| Formula | Space group | System | Theory | Remark | Result | lab value |
|---|---|---|---|---|---|---|
| PdSe | P42/m | +1.5% biaxial strain in the (001) plane | DFT-PBE | - | volume per atom 20.8 A^3/atom | unstrained PdSe (P42/mbc): volume 19.50 Å³/atom (153 K, diffraction) |
| Hf3WTi2N6 (hafnium tungsten titanium nitride) | C2/m | - | DFT-PBEsol | - | formation energy -1.64 eV per atom | - |
| IrHf2NbO8 | Cmm2 | - | DFT-PBE | doubtful: it includes the strain energy of another functional's geometry | formation energy -2.61 eV per atom | - |
| Hf2TaTiO8 (hafnium tantalum titanium oxide) | P-4m2 | - | DFT-PBE | doubtful | density of states within about 0.4 eV of the Fermi energy 0.306 states/eV per atom; spin polarisation near the Fermi level 53.12 % | - |
| Sn2S3Se | P3m1 | +3% biaxial strain in the (11-20) plane | PBE+D3(BJ) | - | (11-20) out-of-plane strain -0.918 % | - |
| YAlO3 (yttrium aluminum oxide) | R32 | +1.2% uniaxial deformation along [1-100] | DFT-PBEsol | - | calculated band gap 4.06 eV | - |
| KMgWNbO6 | F-43m | - | PET-OMat-S (machine-learned potential) | without LO-TO splitting | highest Γ-point phonon frequency 775 cm-1 | - |
| ScCdInO4 (scandium cadmium indium oxide) | R3m | - | DFT-r2SCAN | - | electron effective mass m* 0.28 m0 | - |
| LiCoF4 | P21/c | +2% uniaxial strain along [100], other dimensions held | DFT-PBE | not the ground state | net spin moment 0.67 μB/atom | - |
| Mn2SeTe | P-6m2 | - | DFT-PBEsol | doubtful: it includes the strain energy of another functional's geometry | formation energy -0.19 eV per atom | - |
| Cr3GaB4 | Pmmm | +2.4% biaxial strain in the (001) plane | SevenNet-l3i5 (machine-learned potential) | - | energy relative to the unstrained structure 10.69 meV per atom; average in-plane normal stress (+ tensile, − compressive) 7.967 GPa | - |
| ZrMoSi (zirconium molybdenum silicide) | P-62m | - | DFT-r2SCAN | - | formation energy -0.67 eV per atom | - |
| C40 WSi2 | - | - | DFT-r2SCAN | - | volume per atom 13.3 A^3/atom | WSi2 (I4/mmm): volume 13.48 Å³/atom (diffraction) |
| PdNiSi2 (palladium nickel silicide) | Pmn21 | +0.5% uniaxial deformation along [001] | DFT-PBEsol | - | energy relative to the unstrained structure 0.117 meV per atom; tension-positive uniaxial stress 0.609 GPa | - |
| In4TeSe2S | P3m1 | - | LDA (VWN) | doubtful: the gap is so narrow that the bands may be crossed or inverted | calculated band gap 0.11 eV | - |
| CrVP2 (chromium vanadium phosphide) | Imm2 | - | DFT-PBE | - | volume per atom 12.9 A^3/atom | - |
| Mn-Ir compound Mn3Ir | P63/mmc | - | DFT-PBE | - | density of states within about 0.2 eV of the Fermi energy 1.108 states/eV per atom | - |
| Pb2Zr2N3F3 | Pmmm | at 10 GPa | DFT-PBE | - | volume per atom 14.3 A^3/atom | - |
| cubic Laves phase LuAl2 | Fd-3m | - | PET-OMat-S (machine-learned potential) | - | arithmetic mean of the Voigt and Reuss shear moduli 63.25 GPa; isotropic Young's modulus in the Voigt–Reuss–Hill (VRH) scheme 151.0 GPa; elastic tensor component C11 173.0 GPa; elastic tensor component C12 36.75 GPa; elastic tensor component C44 60.19 GPa; Poisson's ratio (Voigt–Reuss–Hill average) 0.194 | - |
| H12CuPbN2O6 | P-1 | - | r2SCAN+D3(BJ) | - | net spin moment 0.05 μB/atom | - |
| In5GaAs6 (indium gallium arsenide) | Cm | shear strain of +3% between the [001] and [010] directions | DFT-PBEsol | - | energy relative to the unstrained structure 2.203 meV per atom; σ_shear 0.873 GPa | - |
| rock-salt RbBr | Fm-3m | - | PBE+SOC | - | calculated band gap 4.03 eV | optical gap 6.6 eV (lowest absorption peak) |
| CsCl-type RuSi | - | - | DFT-PBEsol | - | Poisson's ratio (Voigt–Reuss–Hill average) 0.311; aggregate compressional wave velocity V_P 7.110 km/s; transverse elastic wave velocity in the polycrystal 3.723 km/s; θ_D from elastic constants 536.7 K | - |
| Ta2O5 (tantalum oxide) | Pmm2 | - | DFT-PBEsol | - | cell parameter a 3.834 Å; lattice parameter b 7.310 Å; lattice parameter c 6.188 Å; theoretical density 8.461 g/cm3; mean nearest-neighbour (NN) spacing 1.934 Å; minimum first-shell distance around O 1.921 Å | Ta2O5 (α, tetragonal): density 8.37 g/cm³ |